Calculated properties

| Crystal | Symmetry | System | Functional | Remark | Computed electronic band gap [eV] | experiment |
|---|---|---|---|---|---|---|
| Ge4SSe2Te | Pm | +1.2% uniaxial strain along [100] | PBE0@PBE | - | 1.72 | - |
| Y3Sc4N7 | C2/m | - | r²SCAN | - | 0.44 | - |
| SnSb2Te4 | - | freestanding sheet, biaxial strain ε_∥ = +1.2% | PBE | - | 0.55 | - |
| cubic perovskite SnTiO3 | - | at the lattice parameters of PbTiO3 | r²SCAN | - | 1.31 | unstrained SnTiO3 (R-3): band gap = 1.82 eV (powder, diffuse reflectance) |
| ordered Rb0.5K0.5AsF6 | P-1 | - | HSE06@PBE | - | 7.78 | - |
| CaCoF4 | Cmmm | - | PBEsol | - | 0.20 | - |
| ordered In0.5Ga0.25Al0.25Sb | P-42m | - | B3LYP | doubtful: the run may have ended in a false, metastable or unconverged electronic or spin state | 0.42 | - |
| ordered W0.5Mo0.5Te2 | P-6m2 | (0001) in-plane biaxial strain of +1.6%, no out-of-plane cell relaxation | GW (G₀W₀@PBE) | - | 0.99 | - |
| SnSi2 | I-4m2 | - | GW (G₀W₀@PBE) | - | 0.71 | - |
| Ba2TiSnO6 | Pmm2 | +1.5% biaxial strain in the (001) plane | r2SCANh | - | 2.97 | - |
| WSSe | P-6m2 | - | HSE06@PBE | - | 1.30 | WSSe (P3m1): optical gap = 1.9 eV (film, 1 layer, 0 K, photoluminescence) |
| TiO2(B) | - | - | PBE | - | 2.84 | band gap = 3.0 eV (TiO2 (B), n-type) |
| InTeI | - | freestanding sheet, uniaxial strain of +0.75% parallel to the shortest primitive vector | HSE06@PBE | - | 2.71 | - |
| SnSi4Ge5 | R3m | -3% biaxial strain in the (0001) plane, other dimensions held | PBE | - | 0.00 | - |
| TiS | Pnma | at the lattice parameters of TiSe | r²SCAN | - | 0.00 | - |
| HfMoN2 | P-6m2 | -1.6% uniaxial strain along [1-100] | PBEsol | - | 0.00 | - |
| MnO2 | P4_2nm | at p = 4 GPa | r2SCAN+rVV10 | - | 1.03 | MnO2 (β, P42/mnm) at ambient pressure: band gap = 0.26 eV |
| ordered ZrSe0.5Te1.5 | P-3m1 | - | HSE06 | - | 0.00 | - |
| ScBN2 | P3m1 | - | GW (G₀W₀@PBE) | - | 3.00 | - |
| ordered Mg0.5Cd0.5 | P3m1 | - | PBE+D3 | - | 0.00 | - |
| Ta2ZrC3 | I4/mmm | at the lattice parameters of Hf2ZrC3 | rSCAN | - | 0.00 | - |
| AuLiTe4 | P2/c | at the lattice parameters of AuAgTe4 | PBEsol0 | - | 1.27 | - |
| YGaN2 | P3m1 | - | GW (G₀W₀@PBE) | - | 1.71 | - |
| TiPb2S6 | P-3m1 | - | B3LYP | doubtful: the step to a band edge, which was taken from another method's bands, may not hold here | 0.91 | - |
| LaZrNO2 | Pmma | - | HSE06@PBE | - | 2.53 | LaZrNO2 (Pnma): band gap = 2.8 eV |
| TiVGe2Si2 | F222 | [100] axis strained uniaxially by +1.6% | r²SCAN | - | 0.00 | - |
| TlBiS2 | R-3m | - | PBE | - | 0.26 | band gap = 0.4 eV |
| rhombohedral WS2 | - | [0001] axis strained uniaxially by +1% | HSE06@PBE | - | 1.41 | unstrained WS2 (3R, R3m): optical gap = 2.07 eV |
| Al4PAs2Sb | Pm | -2.25% biaxial strain in the (010) plane, other dimensions held | HSE06@PBE | - | 1.47 | - |
| ordered Ga1.5Al0.5O3 | Cm | - | PBE | - | 2.83 | Ga1.5Al0.5O3 (alloy, monoclinic beta, C2/m): band gap = 5.15 eV (film, XPS energy loss onset) |
| B2 PtAl | - | ε_biax = -0.75% in the (001) plane | r²SCAN | - | 0.00 | unstrained PtAl (cubic chiral B20 (FeSi type), P213): band gap = 0 eV (metallic, no gap) |
| HfSSe | P3m1 | - | PBE0 | - | 2.01 | - |